Simulation summary

PtTeCl in #2 / HSE06 / computed minimum direct band gap: 1.50 eV
CaBe2AsP in P3m1 / r2SCAN / magnetic moment: 0.00 Bohr magnetons per atom
W2Ti3SiC4 in #194, without spin polarization / PBE / volume: 11.4 A^3/atom
tantalum disulfide in #166 / r2SCAN+D3 / formation energy: -1.21 eV/atom; vs measured: TaS2 (phase not stated): formation enthalpy -84.6 kcal/mol, or -1.22 eV/atom (298 K)
calcite-type VBO3 in R-3c / r2SCAN / maximum local moment m_max: 1.60 μ_B / saturation magnetization: 0.52 T / energetic preference for ferromagnetism over the lowest-lying alternative ordering: 11 meV per magnetic atom; vs measured: saturation moment per atom 0.362 μB (single crystal, static magnetisation)
NiCoLiSi in #216 / r2SCAN / magnetic moment: 0.00 Bohr magnetons per atom
CoFeLiGe in #216 / r2SCAN / energy relative to competing phases: 105 meV per atom / density of states at the Fermi level: 0.16 per eV per atom
BaPtS in P213 / HSE06 / computed electronic band gap: 1.11 eV
AlAg4Tm in #186 / r2SCAN (remark: 4f moments left out) / magnetic moment: 0.00 Bohr magnetons per atom
Mo2TiB2 in #127 / r2SCAN / volume: 11.2 A^3/atom
pyrochlore Lu2Ti2O7 in Fd-3m / r2SCAN / formation energy: -3.60 eV/atom
V2BP in #194 / r2SCAN / mass per unit volume: 5.20 g/cm3 / energy relative to competing phases: 168 meV per atom / cohesive energy Ec: 5.48 eV/atom / density of states at the Fermi level: 0.38 per eV per atom
silver selenate in #70 / r2SCAN / formation energy: -0.54 eV/atom; vs measured: formation enthalpy -420.5 kJ/mol (compiled standard enthalpy of formation)
Al2Tc in #139 / r2SCAN / computed electronic band gap: 0.00 eV
Rh2ErLi in #225, compare: mixture / RPBE against the same mixture / energy above the competing-phase mixture (RPBE): 47 meV per atom
GaPdEu in #62 / PBE / maximum local moment m_max: 6.67 μ_B / saturation magnetization: 0.00 T / abs((N_↑ − N_↓)/(N_↑ + N_↓)) at EF: 0.0 % / energetic preference for ferromagnetism over the lowest-lying alternative ordering: -3 meV per magnetic atom
calcium bromide iodide in #74 / r2SCAN+rVV10 / mass per unit volume: 3.60 g/cm3 / cohesive energy Ec: 3.74 eV/atom
Zn2PN3 in #44 / r2SCAN / magnetic moment: 0.00 Bohr magnetons per atom
CuGdGe in #194 / r2SCAN / bulk modulus B: 94 GPa
aluminum monoxycarbide in #33 / PBE / formation energy: -1.23 eV/atom
lithium cyanamide in #139 / r2SCAN / mass per unit volume: 1.53 g/cm3 / energy relative to competing phases: -367 meV per atom / cohesive energy Ec: 4.83 eV/atom; vs measured: density 1.51 g/cm³ (tetragonal)
Ca2CuO3 in Immm / PBE / maximum local moment m_max: 0.26 μ_B / saturation magnetization: 0.00 T / energetic preference for ferromagnetism over the lowest-lying alternative ordering: -10 meV per magnetic atom; vs measured: ordered moment 0.1 μB (for Cu, approximate value)
CrTiB2 in #38 / r2SCAN / formation energy: -0.72 eV/atom
Bi2Mg2LiNa in #164 / r2SCAN / formation energy: -0.47 eV/atom
Zr2HfSe4S2 in #12 / r2SCAN+rVV10 / volume: 24.6 A^3/atom
MoWTa3C4 in #160, without spin polarization / r2SCAN / formation energy: -0.47 eV/atom
layered lithium chromium oxide in #166 / r2SCAN linear response / paramagnetic Curie temperature θp from linear-response theory: -393 K; vs measured: Curie-Weiss temperature -620 K (from the magnetic susceptibility)
D022-Ga3Ti / PBE / volume: 15.9 A^3/atom; vs measured: volume 15.67 Å³/atom (diffraction)
NbAgSe2 in #194 / PBE / magnetic moment: 0.00 Bohr magnetons per atom
Ni4Co5V3 in #12 / r2SCAN / magnetic moment: 0.26 Bohr magnetons per atom
Cu5LuS4 in #26 / HSE06 / computed minimum direct band gap: 1.92 eV
NiCuNaF6 in #163 / r2SCAN+U / volume: 11.1 A^3/atom